DFT results

Co<sub>2</sub>PtNi (I4/mmm, No. 139), -3% biaxial strain in the (100) plane, other dimensions held | EAM (force field) (remark: without LO-TO splitting) | ω<sub>max</sub>(Γ): 316 1/cm
Sr<sub>3</sub>BiO (Pm-3m, No. 221) | PET-OMAD-S (machine-learned potential) (remark: without LO-TO splitting) | ω<sub>max</sub>(Γ): 243 1/cm
AgInTe<sub>2</sub>O<sub>8</sub> (C2/m, No. 12), +1.5% biaxial strain in the (001) plane | PBEsol (remark: doubtful: it relaxed to a cell whose proportions differ from the given one's by over 8%; without LO-TO splitting) | ω<sub>max</sub>(Γ): 785 1/cm
LaTi<sub>2</sub>Si<sub>4</sub> (I4/mmm, No. 139) | PET-OMat-S (machine-learned potential) (remark: without LO-TO splitting) | ω<sub>max</sub>(Γ): 369 1/cm
chromium monocarbide (Fm-3m, No. 225), +1.6% biaxial strain in the (110) plane | PET-OMat-S (machine-learned potential) (remark: without LO-TO splitting) | ω<sub>max</sub>(Γ): 397 1/cm
stannic selenide (R-3m, No. 166) | rVV10 (remark: without LO-TO splitting) | ω<sub>max</sub>(Γ): 224 1/cm
MgAg2SnTe4 (I-4), -1.2% uniaxial strain along [100] | HSE06 (remark: without LO-TO splitting) | ω<sub>max</sub>(Γ): 246 1/cm
ZrV<sub>3</sub>C<sub>4</sub> (Pm-3m, No. 221) | HISS+SOC (remark: without LO-TO splitting) | ω<sub>max</sub>(Γ): 863 1/cm
Sn<sub>2</sub>TiS<sub>2</sub>Se<sub>4</sub> (P-3m1, No. 164) | MACE-MPA-0+D3(BJ) (machine-learned potential) (remark: without LO-TO splitting) | ω<sub>max</sub>(Γ): 298 1/cm
InGaNSb (Pmn2<sub>1</sub>, No. 31) | PET-OMat-S (machine-learned potential) (remark: without LO-TO splitting) | ω<sub>max</sub>(Γ): 512 1/cm
carbon bisulfide (Cmce, No. 64) | rev-vdW-DF2 (remark: without LO-TO splitting) | ω<sub>max</sub>(Γ): 1523 1/cm; vs lab value: highest zone-centre phonon = 1530 cm⁻¹ (ATR infrared)
CuSc<sub>4</sub>C<sub>2</sub>S (P-6m2, No. 187) | PBEsol (remark: without LO-TO splitting) | ω<sub>max</sub>(Γ): 540 1/cm
InB<sub>4</sub>N<sub>4</sub>P (R3m, No. 160) | r2SCAN (remark: without LO-TO splitting) | ω<sub>max</sub>(Γ): 1273 1/cm
gray arsenic (R-3m, No. 166), -2% uniaxial strain along [11-20] | HSE06+D3(BJ) (remark: without LO-TO splitting) | ω<sub>max</sub>(Γ): 268 1/cm; vs lab value: unstrained As (R-3m): highest zone-centre phonon = 257 cm⁻¹ (A1g mode, crystalline As, Raman spectroscopy)
IrCoSi<sub>2</sub> (P2<sub>1</sub>, No. 4) | PBEsol (remark: without LO-TO splitting) | ω<sub>max</sub>(Γ): 423 1/cm
ordered Ti<sub>2</sub>Mo<sub>0.5</sub>W<sub>0.5</sub>C<sub>2</sub> (Pm, No. 6), +1.5% biaxial strain in the (001) plane, other dimensions held | PET-MAD-S 1.6 (machine-learned potential) (remark: without LO-TO splitting) | ω<sub>max</sub>(Γ): 645 1/cm